{"formula": "Li5PO", "sg": "F-43m", "xc": "GGA-PBEsol", "cell volume per atom [A^3/atom]": 14.3}
{"formula": "AlGaIn2O6", "sg": "R3", "case": "(0001) biaxial strain, ε = -0.8%", "xc": "MACE-MPA-0 (machine-learned potential)", "cell volume per atom [A^3/atom]": 11.1}
{"formula": "TiGeSi2O8", "sg": "Immm", "case": "(100) biaxial strain, ε = +2%", "xc": "GGA-PBEsol", "cell volume per atom [A^3/atom]": 9.1}
{"formula": "GeSiO4", "sg": "C2", "xc": "GGA-PBE", "cell volume per atom [A^3/atom]": 16.1}
{"formula": "GaB3N2P2", "sg": "Pmm2", "xc": "GFN1-xTB (tight binding)", "cell volume per atom [A^3/atom]": 15.3}
{"formula": "Ni2Pt3Co5", "sg": "P4/mmm", "xc": "EAM (force field)", "cell volume per atom [A^3/atom]": 12.1}
{"formula": "B2CS", "sg": "R3m", "case": "at 1.5 GPa", "xc": "PET-OMat-S (machine-learned potential)", "cell volume per atom [A^3/atom]": 9.0}
{"formula": "Ga2CuAuO4", "sg": "P-6m2", "xc": "GGA-PBEsol", "cell volume per atom [A^3/atom]": 11.4}
{"formula": "YRe2SiC", "sg": "Cmcm", "case": "-0.75% uniaxial strain along [100]", "xc": "PET-OMat-S (machine-learned potential)", "cell volume per atom [A^3/atom]": 15.7}
{"formula": "Ti2ZrHfGe4Si4", "sg": "C2", "case": "under uniaxial strain of +1.2% in the [100] direction", "xc": "GGA-PBEsol", "cell volume per atom [A^3/atom]": 15.9}
{"formula": "Zn2AuPd4Zr", "sg": "R-3m", "xc": "GGA-PBE", "cell volume per atom [A^3/atom]": 16.2}
{"formula": "SnGeO4", "sg": "Cmmm", "case": "under uniaxial strain of +3% in the [001] direction", "xc": "GGA-PBE", "cell volume per atom [A^3/atom]": 11.2}
{"formula": "GaInP2", "sg": "P3m1", "case": "(0001) biaxial strain, ε = +1.5%", "xc": "vdW-DF", "cell volume per atom [A^3/atom]": 25.7}
{"formula": "GaAlN2", "sg": "P3m1", "case": "+1.5% biaxial strain in the (11-20) plane", "xc": "GGA-PBEsol", "cell volume per atom [A^3/atom]": 11.2}
{"formula": "hexagonal zinc selenide", "case": "(0001) biaxial strain, ε = +3%", "xc": "GGA-PBE", "cell volume per atom [A^3/atom]": 24.6, "lab value": "unstrained ZnSe (P63mc): volume 22.39 Å³/atom (diffraction)"}
{"formula": "hcp lithium", "xc": "GGA-PBEsol", "cell volume per atom [A^3/atom]": 19.8, "lab value": "volume 21.34 Å³/atom (78 K, diffraction)"}
{"formula": "zinc blende hafnium carbide", "sg": "F-43m", "xc": "MS2", "cell volume per atom [A^3/atom]": 15.8}
{"formula": "tungsten trisulfide", "sg": "P4/nmm", "case": "pressure: 3 GPa", "xc": "GFN1-xTB (tight binding)", "remark": "doubtful: it relaxed to a cell whose proportions differ from the given one's by over 8%", "cell volume per atom [A^3/atom]": 25.1}
{"formula": "Al4Au4HfBa", "sg": "P4mm", "xc": "GGA-PBE", "cell volume per atom [A^3/atom]": 20.6}
{"formula": "manganese gallium nitride", "sg": "Pm-3m", "xc": "SevenNet-l3i5 (machine-learned potential)", "cell volume per atom [A^3/atom]": 10.8, "lab value": "volume 11.85 Å³/atom (diffraction)"}
{"formula": "zinc blende beryllium selenide", "xc": "GGA-PBEsol", "cell volume per atom [A^3/atom]": 16.9}
{"formula": "Zn5MgO6", "sg": "P3m1", "case": "(10-10) biaxial strain, ε = -0.8%", "xc": "rigid-ion Morse (force field)", "cell volume per atom [A^3/atom]": 11.6}
{"formula": "Nb3Al3C4", "sg": "P3m1", "xc": "GGA-PBEsol", "cell volume per atom [A^3/atom]": 12.4}
{"formula": "cubic perovskite lead zirconate", "xc": "GGA-PBE", "cell volume per atom [A^3/atom]": 14.8, "lab value": "PbZrO3 (Pbam): volume 14.27 Å³/atom (100 K, diffraction)"}